Computed values

* rhombohedral Sc₄RuRh₂Sn (space group R-3m), Bi on the Sn site (BiSn), 1 of 4 replaced: GGA-PBEsol density of electronic states g(E) within roughly 0.4 eV on either side of the Fermi level 0.500 states/eV per atom
* trigonal LiSrZnF₆ (space group P312), neutral Li interstitial (Liᵢ), relative to the pure elements, supercell of 27 atoms: HSE06 hybrid DFT (remark: doubtful: it includes the strain energy of another functional's geometry) defect formation enthalpy ΔH_f -7.21 eV
* MoPt2Ag (space group P4/mmm), (110) surface, 7.9 Å film: GGA-PBEsol workfunction 4.92 eV
* monoclinic AgCd₂GaSe₄ (space group Cm), neutral vacant Se site (VSe) (next to 1 Ag and 3 Cd), 32-atom supercell: HLE17 calculated largest gap near E_F 0.722 eV, calculated energy separation between the highest filled and lowest empty states 0.722 eV; vs expt.: undoped AgCd2GaSe4 (Pmn21): band gap 1.7 eV (293 K, optical absorption edge)
* trigonal CoAu₂Cu₃Sn₆ (space group P3m1), neutral vacant Au site (VAu) (next to 1 Co, 1 Cu and 6 Sn), 36-atom supercell: GGA-PBEsol density of electronic states g(E) within roughly 0.4 eV on either side of the Fermi level 0.460 states/eV per atom
* CsTl2NbSe4 (space group I-42m): GGA-PBEsol calculated band gap 1.91 eV
* cubic W₄AlSe₈ (space group F-43m), (001)-oriented surface, 10.1-Å-thick slab: HSE06 hybrid DFT calculated band gap 0.00 eV
* Pd3AuSn2Sb6 (space group R-3), (0001) surface, 11.3 Å film: GGA-PBEsol workfunction 4.37 eV
* monoclinic RbAlS₂ (space group C2/c): TPSS (remark: doubtful) m_h* (harmonic average over directions) 2.330 m0
* tetragonal Sc₄SiTe₃ (space group I4/mmm), P on the Te site (PTe) (site 1 of 2), 1 of 15 replaced: MS1 density of electronic states g(E) within roughly 0.4 eV on either side of the Fermi level 0.410 states/eV per atom
* tetragonal TaNi₆Zn (space group P4/mmm), Nb on the Ta site (NbTa), 1 of 4 replaced: r2SCAN+rVV10 density of electronic states g(E) within roughly 0.4 eV on either side of the Fermi level 0.746 states/eV per atom
* Ba6RuPtPd8Au8 (space group P2): r2SCAN meta-GGA D_calc 11.42 g cm⁻³, average distance from each atom to its closest neighbor 2.882 Å, lattice parameter along the a axis 9.762 Å, b lattice parameter 5.684 Å, c lattice constant 9.861 Å, conventional unit cell angle β 109.6 degrees
* black orthorhombic cesium lead iodide, (010)-oriented surface, 9.5-Å-thick slab: LAK (remark: doubtful: it includes the strain energy of another functional's geometry) surface energy σ 0.19 J m-2
* tetragonal LiTlSe₂ (space group I-42d), (110)-oriented surface, 10.5-Å-thick slab: sX-LDA calculated minimum direct band gap 1.733 eV
* tetragonal Nb₄WCr₃N₄ (space group P4mm), neutral vacant Cr site (VCr) (site 3 of 3), 48-atom supercell: r2SCAN+rVV10 density of electronic states g(E) within roughly 0.4 eV on either side of the Fermi level 0.372 states/eV per atom
* orthorhombic Y₂IrNiAl (space group Imm2), neutral vacant Ni site (VNi), relative to the pure elements, supercell of 30 atoms: r2SCAN meta-GGA defect formation enthalpy ΔH_f 1.55 eV
* L12 Ni₃In: r2SCAN meta-GGA density of electronic states g(E) within roughly 0.4 eV on either side of the Fermi level 0.732 states/eV per atom, spin polarisation in the vicinity of the Fermi level -53.36 %, maximum site-projected spin moment 0.354 Bohr magnetons
* tetragonal TaRuCu₂ (space group I4/mmm), (100)-oriented surface, 5.4-Å-thick slab: HSE06 hybrid DFT workfunction 4.51 eV
* cubic RuRhAl₂ (space group Fm-3m), (110)-oriented surface, 6.3-Å-thick slab: HSEsol calculated band gap 0.00 eV
* Rb2GeCl4Br2 (space group I4/mmm): PBEsol0 calculated energy separation between the highest filled and lowest empty states 3.282 eV
* Hf4TaNb3N8 (space group Pm), neutral Hf vacancy (site 2 of 4), 32-atom cell, from the pure elements: r2SCAN+SOC (remark: doubtful: it includes the strain energy of another functional's geometry) defect formation enthalpy ΔH_f 3.56 eV
* monoclinic Pb₇S₂Se₂Te₃ (space group C2/m), neutral Se-on-S antisite defect (SeS), relative to the pure elements, supercell of 42 atoms: DFT-LDA (remark: doubtful: it includes the strain energy of another functional's geometry) defect formation enthalpy ΔH_f 0.04 eV
* orthorhombic Cs₂Sb (space group Pnma), neutral vacant Sb site (VSb) (11-fold site), 48-atom supercell, Cs-rich conditions: HSE06 hybrid DFT (remark: doubtful: it includes the strain energy of another functional's geometry) defect formation enthalpy ΔH_f 0.58 eV
* GaAlSe3 (space group C2/m): rev-vdW-DF2 electron effective mass m* 0.17 m0
* fluorite-type PtSn₂, W on the Sn site (WSn), 1 of 16 replaced: DFT-LDA (remark: doubtful: it includes the strain energy of another functional's geometry) ΔE_sub 2.36 eV
* InGa4Bi (space group P6/mmm), (11-20) surface, 4.7 Å film: r2SCAN meta-GGA (remark: doubtful) density of electronic states g(E) within roughly 0.2 eV on either side of the Fermi level 0.396 states/eV per atom
* Ti₂In₅, (100) thin film, thickness ~10 Å, Cd replacing the outermost In atoms: optB86b-vdW workfunction 4.12 eV
* orthorhombic CuNiIrS₄ (space group Imma), Mn on the Ni site (MnNi), 1 of 4 replaced: PET-OMat-S (machine-learned potential) ΔE_sub -0.94 eV
* trigonal Ag₂Ti₂HfS₆ (space group P-31m), Mg on the Ti site (MgTi), x_Mg = 16.7%: vdW-DF-cx density of electronic states g(E) within roughly 0.4 eV on either side of the Fermi level 0.482 states/eV per atom
* orthorhombic AgHg₂InSe₄ (space group Ama2): GGA-PBEsol volume 28.1 Å3/atom
* In2Si2O7 (space group C2/m), W substituting for Si, 25% W: mTASK net spin magnetisation per cell 2 Bohr magnetons, maximum site-projected spin moment 1.584 Bohr magnetons
* tetragonal MgLa₅Sc₂ (space group I4mm), neutral Sc-on-Mg antisite defect (ScMg), relative to the pure elements, supercell of 32 atoms: r2SCAN meta-GGA defect formation enthalpy ΔH_f 0.25 eV